At the hybrid DFT (HSE06) level, ScAsS (Pnma) shows a computed energy band gap of 0.47 eV.

According to HSE06+D3, ZnCdTe2 (I-42d) has a computed lowest direct bandgap of 2.00 eV, a calculated density of 5.93 g/cm3 and an energy relative to competing phases of 4 meV/atom.

According to Boltzmann equation in r2SCAN, CoGa2S4 (I-4) (remark: without scattering by spins) has a r2SCAN anisotropy ratio (max/min) of the lattice thermal conductivity κL at room temperature of 1.3, a smallest principal value of the lattice thermal conductivity tensor at room temperature calculated with the r²SCAN functional of 15.35 W/(m K) and a Tr(κL)/3 at room temperature from DFT (r2SCAN) and the Boltzmann transport equation of 16.87 W/(m K).

In the lab, BaZrO3 (Pm-3m) shows a band gap of 4.76 eV (cubic perovskite, UV-visible transmittance). According to r2SCAN+rVV10, cubic barium zirconate has a computed energy band gap of 3.72 eV.

Experimentally, CaF2 (phase not stated) has a surface energy of 0.45 J/m² (78 K). At the DFT (r2SCAN) level, the (001) facet of calcium fluoride (CaF2) (Pnma) shows an E_surf of 0.66 J m⁻².

At the r2SCAN+U level, Ta2Ni2Mg2O9 (P-3c1) shows a computed lowest direct bandgap of 3.99 eV.

Measurements on MgSiP2 (I-42d) find a band gap of 2.2 eV. At the GW (G0W0 from r2SCAN) level, chalcopyrite magnesium silicon phosphide shows a computed energy band gap of 2.31 eV.

At the r2SCAN+U level, Gd3YV4O16 (C222) shows a volume of 13.7 Å^3/atom.

According to r2SCAN+U, with HSE06's ε∞, MgFeGe2O6 (C2/c) has a total (electronic + ionic) dielectric constant of 8.3.

According to Boltzmann equation in PET-MAD, on a structure that the potential relaxed and DFT didn't, SnCdF6 (R-3) (temperature: 300) has a MLIP-BTE ⟨κ_lat⟩ at room temperature of 2.41 W/(m K), a lattice thermal conductivity along the most conductive direction at room temperature from the Boltzmann transport equation with a machine-learned potential of 2.98 W/(m K), a lowest directional lattice thermal conductivity at room temperature from the Boltzmann transport equation with a machine-learning interatomic potential of 2.12 W/(m K), a κph anisotropy ratio (max/min, 300 K, MLFF + BTE) of 1.41, an average lattice thermal conductivity without isotope scattering at room temperature from the Boltzmann transport equation with a machine-learned interatomic potential of 2.41 W/(m K) and a phonon ⟨Γ/ω⟩ at room temperature (MLIP, BTE) of 5.18 %.

According to DFT (r2SCAN), tin disulfide (SnS2) (Fd-3m) has a G-modulus of 30 GPa and a Young's modulus of 73 GPa.

At the Boltzmann equation in r2SCAN+rVV10 level, calcium pyrovanadate (Ca2V2O7) (P-1) shows a fraction of the phonon thermal conductivity carried by interband tunneling at room temperature (r2SCAN BTE) of 25.23 %, a ratio of κL in the most conductive direction to that in the least conductive at room temperature (Boltzmann transport, r²SCAN) of 1.58, a κ_lat along the lowest-conductivity axis (T = 300 K, r2SCAN+rVV10) of 1.87 W/(m K), a r2SCAN BTE mode-averaged phonon linewidth normalized by frequency at room temperature of 3.42 % and a Tr(κL)/3 at room temperature from DFT (r2SCAN) and the Boltzmann transport equation of 2.32 W/(m K).

At the r2SCAN+U with independent particles and r2SCAN+U's gap, where absorption reaches 1 per μm level, manganese titanate-I (remark: by direct transitions alone, 0.06 eV above the indirect gap) shows a threshold energy hν for an absorption coefficient of 1 per micron of 2.70 eV.

Experimentally, AlSb (F-43m) has a highest zone-centre phonon of 319 cm⁻¹ (infrared reststrahlen reflectivity). According to a learned potential, harmonic, on a structure that the potential relaxed and DFT didn't, AlSb (F-43m) has a frequency of the softest zone-centre optic mode with a machine-learning interatomic potential (negative when imaginary) of 325 cm^-1, a ML-potential frequency of the top Gamma-point phonon excluding the LO shift of 325 cm^-1, a lowest phonon frequency at cell-doubling wavevectors from a machine-learning potential (negative if imaginary) of 53 cm^-1, an imaginary soft-mode frequency from an ML potential (most negative value, 0 if none) of 0 cm^-1, a maximum phonon frequency (machine-learning potential) of 350 cm^-1 and a ⟨ωph⟩ (ML potential) of 203 cm^-1.

At the Meep, on r2SCAN level, Ti3InO (Pm-3m) shows a wire grid polarizer contrast ratio at 248 nm of 28.8 dB and a pass-axis transmittance of the wire grid at 248 nm of 45 %.

At the hybrid DFT (HSE06) level, In2La2Ca2N (I41/amd) shows a calculated density of 5.41 g/cm3 and an energy relative to competing phases of 46 meV/atom.